Simulation summary

With PBE, we obtain for the tetragonal LaFePtSi2(100) surface (I-4m2, No. 119) (6.1 Å thick film) (remark: doubtful) a mean density of states in a window of roughly ±0.2 eV centred on EF of 0.966 states/eV per atom. Calculations on Pt substituting for Ni in Pt2Mo-type VNi2 (Immm) (10% Pt) with PBE yield a mean density of states in a window of roughly ±0.4 eV centred on EF of 0.807 states/eV per atom. With rigid-ion Morse (force field), we obtain for BaSrO2 (P4/mmm) a volume per atom of 19.0 Å³/atom. Calculations on a (100)-oriented slab of Pt2GeSi (approximately 7 Å in thickness, {110}-oriented in the parent tetragonal frame, tin in place of the outermost germanium) with PBE yield a vacuum work function of 4.31 eV. Calculations on alpha-cristobalite SiO2 (P41212) with PBEsol yield a volume per atom of 14.6 Å³/atom. Experimentally, SiO2 (P41212) has a volume of 14.27 Å³/atom (diffraction). With TPSS, we obtain for the (100) surface of ScVSi2 (Pmn21) (3.6 Å film) (remark: doubtful: it includes the strain energy of another functional's geometry) a specific surface energy of 1.79 J/m2. Calculations on the trigonal Cd2HgSeTe2(11-20) surface (P3m1, No. 156) (4.5 Å thick film) with PBEsol yield a calculated band gap of 1.67 eV. Calculations on Cu replacing Mg (Cu_Mg) in periclase (magnesium monoxide) (1 of 16 replaced) with PBEsol yield a total magnetization of the cell of 0.998 μB and a highest spin moment of any atom of 0.602 μB. With vdW-DF-C09, we obtain for a 2D sheet of monoclinic WMoSe4 (C2/m, No. 12) (layer count 2) an ionisation energy of 5.33 eV. With r2SCAN, we obtain for tetragonal ZrSn3O8 (I-42m, No. 121) a volume per atom of 11.4 Å³/atom. With PBE0, we obtain for trigonal Ga3Al3As5Sb (P3m1, No. 156) a calculated gap between the highest occupied and lowest unoccupied levels of 1.197 eV. Calculations on Zn replacing In (Zn_In) (site 1 of 2) in monoclinic In2GaAl3N6 (Cm, No. 8) (1 of 6 replaced) with SevenNet-0 (machine-learned potential) yield a substitution energy E_sub of 0.25 eV. Calculations on a neutral Hf vacancy (site 1 of 3) in Hf3ZrO8 (P1) (36-atom cell) with PBEsol (remark: doubtful) yield a total magnetization of the cell of 0.005 μB and a highest spin moment of any atom of 0.002 μB. Calculations on a 2D sheet of rhombohedral Al2SeS (R3m, No. 160) (1-layer slab) with optB88-vdW (remark: doubtful: it includes the strain energy of another functional's geometry) yield a heat of formation of -0.94 eV per atom. Calculations on a neutral F interstitial in Ga2SeS (P-6m2) (32-atom cell) with PBE+D3(BJ) (remark: doubtful) yield a total magnetization of the cell of 0.214 μB and a highest spin moment of any atom of 0.021 μB. With r2SCAN, we obtain for Hf substituting for Sc in C15 ScAl2 (Fd-3m) (6.25% Hf) (remark: doubtful) a mean density of states in a window of roughly ±0.4 eV centred on EF of 0.484 states/eV per atom. With PBE, we obtain for a (10-10)-oriented slab of indium monophosphide (InP) (~10 Å thick, outermost P replaced by Sb) a vacuum work function of 4.76 eV. With PBE+D3(BJ), we obtain for orthorhombic copper(II) metasilicate (CuSiO3) (Pmma, No. 51) (remark: not the ground state) a lattice parameter along the a axis of 8.545 angstrom, a b-axis lattice constant of 2.851 angstrom, a unit-cell parameter c of 4.716 angstrom, a crystallographic density Dx of 4.036 g cm⁻³, a mean nearest-neighbor separation of 1.698 angstrom and a mean layer spacing of 4.716 angstrom. Measurements on it find a = 8.774, b = 2.833, c = 4.636 Å (orthorhombic, CuGeO3 type, powder, standard setting, X-ray diffraction, on the paper's own axes). With PBEsol, we obtain for the monoclinic ZrTi3N4(010) surface (C2/m, No. 12) (4.6 Å thick film) a mean density of states in a window of roughly ±0.2 eV centred on EF of 0.529 states/eV per atom. Calculations on a 2D sheet of orthorhombic Tl2ClI (Amm2, No. 38) (1-layer slab) with rev-vdW-DF2 yield a mean nearest-neighbor separation of 3.117 angstrom, a thickness between the outermost atoms of 3.286 angstrom and a lattice parameter along the a axis of 4.765 angstrom. Calculations on the monoclinic IrCoSi2(001) surface (P2_1, No. 4) (13.9 Å thick film) with PBE yield a mean nearest-neighbor separation of 2.364 angstrom, a vertical distance between the film's topmost and bottommost nuclei of 12.20 angstrom and a separation of the closest pair of atoms of 2.298 angstrom. Calculations on Cd2HgZn5S8 (Pm) with Stillinger-Weber (force field) yield an arithmetic mean of the Voigt and Reuss shear moduli of 33.32 GPa, a Young's modulus (Voigt–Reuss–Hill average) of 88.11 GPa, a maximum zone-centre phonon frequency ω_max of the modelled cell of 462.0 cm-1, an alloy formation enthalpy from the Pm parent compounds Hg3Zn5S8 and Cd3Zn5S8 of 0.348 meV per atom, a Hill-averaged Poisson ratio of 0.322 and a polycrystalline longitudinal sound velocity of 5.124 km/s. With PBE, we obtain for orthorhombic CdZn3S3Te (Pmm2, No. 25) a lattice parameter along the a axis of 4.066 angstrom, a b-axis lattice constant of 4.067 angstrom, a unit-cell parameter c of 11.51 angstrom, a crystallographic density Dx of 4.646 g cm⁻³, a mean nearest-neighbor separation of 2.446 angstrom and an average distance d_avg from S to the 4 nearest atoms of 2.453 angstrom. With LDA, we obtain for monoclinic Sr2Pb2Bi2AsCl3 (Cm, No. 8) a heat of formation of -1.25 eV per atom.